monoclinic ordered Cs<sub>2</sub>Zn<sub>0.5</sub>Cd<sub>0.5</sub>SbH (Pm, monoclinic); PBEsol; electron band mass: 0.39 m₀
monoclinic ordered Mo<sub>0.5</sub>W<sub>2.5</sub>Ir<sub>2</sub>Ni (Cm, monoclinic), (001)-plane biaxial strain: +1.2%; PBEsol; near-Fermi-level density of states (DOS, window half-width ≈ 0.4 eV): 0.763 states/eV per atom; strain energy per atom: 5.325 meV/atom; average in-plane stress (tensile positive): 5.033 GPa
D022 Pt<sub>3</sub>V, (100)-plane biaxial strain: +1.5%; MEAM (force field); volume per atom: 14.7 Å³ per atom [measured: unstrained Pt3V (I4/mmm): volume 14.58 Å³/atom (diffraction)]
monoclinic In<sub>2</sub>AgNi (P2<sub>1</sub>/m, monoclinic); PBEsol; volume per atom: 17.9 Å³ per atom
trigonal SnSi<sub>4</sub>C (P3m1, trigonal); r2SCAN+rVV10; a: 3.404 Å; lattice parameter c: 21.63 Å; volumetric mass density: 3.720 g cm⁻³; average nearest-neighbor distance: 2.179 Å
Sb2SeS2, sheet, +1.5% biaxial strain in its plane; r²SCAN; average nearest-neighbor distance: 2.524 Å; vertical height h between the lowest and highest atoms: 5.108 Å; shortest Sb–neighbor distance in the first coordination shell: 2.418 Å; longest Sb bond length in the first coordination shell: 3.269 Å
TaVO4 (Pmc21); PBEsol (remark: without LO-TO splitting); highest Γ-point phonon frequency: 712 1/cm
tetragonal Ga<sub>4</sub>CuIr<sub>3</sub>La<sub>2</sub> (P-4m2, tetragonal), +2% biaxial strain parallel to (110), zero out-of-plane strain; r2SCAN+SOC; near-Fermi-level density of states (DOS, window half-width ≈ 0.2 eV): 0.685 states/eV per atom
tetragonal Ni<sub>3</sub>Pt<sub>5</sub> (I-4m2, tetragonal); rev-vdW-DF2; magnetic moment: 0.32 Bohr magnetons per atom
triclinic C<sub>12</sub>H<sub>10</sub>CuN<sub>12</sub> (P-1, triclinic), (001)-plane biaxial strain: +1.5%; PBEsol+DMFT; largest paramagnetic-state d-shell local moment at long times: 0.717 Bohr magnetons; largest equal-time local magnetic moment of any d shell: 0.875 Bohr magnetons
cubic Pd<sub>7</sub>Fe (Fm-3m, cubic), (110)-plane biaxial strain: +1.5%; LDA; magnetic moment: 0.62 Bohr magnetons per atom
tetragonal ordered Hg<sub>0.5</sub>Zn<sub>0.5</sub>Se (P-4m2, tetragonal), ordering with Pm symmetry, 67% of pairs unlike; HSE06; theoretical band-gap energy: 0.90 eV
monoclinic Zn<sub>6</sub>Pd<sub>2</sub>Cr (C2/m, monoclinic); vdW-DF-C09; theoretical band-gap energy: 0.00 eV
orthorhombic BeHg<sub>3</sub>S<sub>2</sub>Se<sub>2</sub> (Cmm2, orthorhombic); HSE06; volume per atom: 24.1 Å³ per atom
monoclinic Ti<sub>3</sub>Se<sub>5</sub> (C2/c, monoclinic), +1.2% strain applied along the [010] axis; r²SCAN; near-Fermi-level density of states (DOS, window half-width ≈ 0.4 eV): 0.683 states/eV per atom; strain energy per atom: 0.820 meV/atom; uniaxial normal stress (compression negative): 1.244 GPa
tetragonal WV<sub>2</sub>Ge<sub>2</sub> (P4/mbm, tetragonal); PBEsol; lowest zone-center optical phonon frequency (negative if imaginary): 70.95 1/cm
monoclinic Y<sub>2</sub>Li<sub>2</sub>SiS<sub>6</sub> (Cc, monoclinic); SevenNet-0 (machine-learned potential); E<sub>f</sub>: -1.46 eV atom⁻¹
tetragonal NiSr<sub>2</sub>H<sub>4</sub> (I4/mmm, tetragonal); SCAN+rVV10; electron band mass: 0.31 m₀
MgBeZn3Se5 (Imm2); PET-MAD-S 1.6 (machine-learned potential); Hill-averaged shear modulus G<sub>H</sub>: 30.04 GPa; isotropic Young's modulus in the Voigt–Reuss–Hill (VRH) scheme: 77.26 GPa; Poisson's ratio from the Hill-averaged bulk and shear moduli: 0.286; aggregate compressional wave velocity V<sub>P</sub>: 4.634 km/s; v<sub>t</sub> (polycrystal): 2.537 km/s; θ<sub>D</sub> from the mean sound velocity: 299.6 K
B2 RhFe (Pm-3m, cubic); PET-OMat-S (machine-learned potential); volume per atom: 13.5 Å³ per atom [measured: volume 13.41 Å³/atom (diffraction)]
rhombohedral AgAlF<sub>6</sub> (R-3, rhombohedral), uniaxial strain ∥ [0001]: -3%, transverse dimensions constant; r²SCAN; average nearest-neighbor distance: 1.836 Å; shortest F–neighbor distance in the first coordination shell: 1.801 Å; longest F bond length in the first coordination shell: 1.801 Å
C54 TiGe<sub>2</sub>, +2% strain applied along the [100] axis; HISS+SOC; volume per atom: 15.7 Å³ per atom [measured: unstrained TiGe2 (Fddd): volume 15.97 Å³/atom (diffraction)]
orthorhombic HgBrI (Cmc2<sub>1</sub>, orthorhombic), external pressure of 1 GPa; HSE06+D3; longest I bond length in the first coordination shell: 2.633 Å; ΔV/V<sub>0</sub>: -11.49 %
monoclinic ordered Ba<sub>0.5</sub>Ca<sub>0.5</sub>Cu<sub>2</sub>O<sub>3</sub> (P2<sub>1</sub>/m, monoclinic), fixed CaPbCu<sub>4</sub>O<sub>6</sub> cell; r²SCAN; average nearest-neighbor distance: 1.938 Å; average distance from the Ba site to its 6 nearest neighbors: 2.623 Å
rhombohedral KNbO3 (R3m), -1.5% biaxial strain in the (11-20) plane; LDA; strain energy per atom: 6.179 meV/atom; average in-plane stress (tensile positive): -5.216 GPa
rhombohedral GaAlSc<sub>5</sub>N<sub>7</sub> (R3m, rhombohedral), (0001)-plane biaxial strain: -1.5%; MACE-MPA-0 (machine-learned potential); volume per atom: 10.6 Å³ per atom
tetragonal UYO<sub>4</sub> (I4<sub>1</sub>/amd, tetragonal); r²SCAN; highest spin moment of any atom: 0.938 Bohr magnetons
monoclinic NiCo<sub>4</sub>Rh<sub>3</sub> (Pm, monoclinic); SOGGA (remark: doubtful: it includes the strain energy of another functional's geometry); E<sub>f</sub>: 0.08 eV atom⁻¹
orthorhombic BiScO<sub>4</sub> (Cmmm, orthorhombic), external pressure of 4 GPa; GLLB-SC; theoretical band-gap energy: 2.33 eV
4H-Si; Tersoff (force field); C44: 45.39 GPa; Poisson's ratio from the Hill-averaged bulk and shear moduli: 0.275; H<sub>V</sub> (empirical estimate): 7.832 GPa; aggregate compressional wave velocity V<sub>P</sub>: 8.469 km/s; v<sub>t</sub> (polycrystal): 4.720 km/s; θ<sub>D</sub> from the mean sound velocity: 576.1 K [measured: Si (Fd-3m): Vickers hardness 12 GPa, longitudinal speed of sound 9101 m/s, transverse speed of sound 5.34 km/s, Debye temperature 645 K (compiled low-temperature limit); Si (cubic, Fd-3m): Poisson's ratio 0.28]
tetragonal ordered Ba<sub>0.5</sub>Sr<sub>0.5</sub>MgSi (P4mm, tetragonal); AM05; near-Fermi-level density of states (DOS, window half-width ≈ 0.2 eV): 0.102 states/eV per atom
hexagonal GeSb<sub>4</sub>Te<sub>7</sub>; r2SCAN+rVV10; theoretical smallest direct gap: 0.356 eV